Simulation summary

ScInN2 [Amm2], neutral vacant In site (site 3 of 3), 24-atom supercell / WC (remark: doubtful) / net spin moment of the cell 0.231 μB / largest spin moment on one atom 0.044 μB
WMoS3Te [Pmn21], 2D sheet, 1L / PBE+D3(BJ) / mean distance to the nearest neighbour 2.451 Å / height between the outermost atoms 3.516 Å / lattice constant a 3.247 Å / lattice constant b 5.572 Å
AlGa5As4Sb2 [P1] / r2SCAN+D3(BJ) / computed band gap 0.69 eV
WSeS (tungsten sulfide selenide) [P-3m1], 2D sheet, 3 layers thick / PBE+D3(BJ) / computed band gap 0.89 eV [expt.: WSeS (P3m1): optical gap 1.89 eV (film, 1 layer, 4 K, reflectance contrast and photoluminescence)]
Bi4Sb4Se7STe4, 2D sheet / WC (remark: doubtful) / ionization potential 5.71 eV
GeSiN2O (010) surface [Cc], thickness t = 11.2 Å / revPBE / computed band gap 2.56 eV
MnNiAgGa [P4mm], (110) surface, 4.0 Å film / DFT-PBE / surface energy 1.14 J/m2
Mg3NiC4 [Immm] / DFT-PBE (remark: doubtful: it includes the strain energy of another functional's geometry) / formation energy 0.36 eV/atom